Formula  Space group  System  Functional  Remark  Result  experiment
Sn₃Mg₂Pb₃S₈  Cm  -  DFT (PBEsol)  -  mean distance from Mg to its 6 nearest neighbours 2.682 Å  -
TaHf₄N₄  I4/m  -  r2SCAN meta-GGA  -  formation energy -1.63 eV/atom  -
YInO3  Pnma  (100) surface, 8.7 Å film  HISS  -  calculated band gap 4.04 eV  bulk YInO3 (P63cm): band gap = 3.8 eV (powder, diffuse reflectance edge)
NbTi₂Si₆  C222  neutral Nb-on-Si antisite defect (10-fold site), 36-atom cell  r2SCAN meta-GGA  -  density of states within about 0.4 eV of the Fermi level 0.355 states/eV per atom  -
GaTi₃O  Cmcm  Zr at the Ti position (site 2 of 2), 1 in 18  DFT (PBEsol)  -  density of states within about 0.4 eV of the Fermi level 0.664 states/eV per atom  -
MoNbN  P4/nmm  (101) slab, 11.4 Å film  r2SCAN meta-GGA  -  surface energy 3.35 J/m2  -
Al₆Cu  I4/mmm  (101) slab, 8.4 Å film  DFT (PBEsol)  -  work function 3.92 eV  -
anti-CdI2-type Ti₂O  -  -  vdW-DF3-opt1  -  density of states within about 0.4 eV of the Fermi level 0.420 states/eV per atom  -
Ru₈OsAs₆  R3̄  -  SevenNet-0 (machine-learned potential)  -  transverse speed of sound in a polycrystal 1.456 km/s; elastic Debye temperature 196.7 K  -
Sr₃Ba₁₂PTe₁₄  Fmm2  -  HSE06 hybrid DFT  doubtful: the cells may be in different spin or electronic states, so their differences needn't come from the stated change  calculated widest gap near the Fermi level 1.892 eV  -
Sr₂Zn₂GeSn  P6̄m2  -  SOGGA  -  density of states within about 0.4 eV of the Fermi level 0.320 states/eV per atom  -
Si₂Te  -  neutral Si vacancy defect (next to 4 Si) in a sheet, 24-atom cell, Si-rich  HSE06 hybrid DFT  doubtful: it includes the strain energy of another functional's geometry  formation energy 3.01 eV  -
In7NP3As3  Imm2  neutral P interstitial, 28-atom cell, from the pure elements  PET-OMat-S (machine-learned potential)  -  formation energy 2.27 eV  -
IrLi₂Cl₆  R3̄  -  HSE06 hybrid DFT  -  net magnetic moment 0.11 μB/atom  -
α-MoO3  Pnma  Fe substituting for Mo, 12.5% Fe  r2SCAN+rVV10  doubtful  largest spin moment on one atom 1.732 μB  -
In3AsSSe2  Pmn21  -  HSE06 hybrid DFT  -  formation energy -0.55 eV/atom  -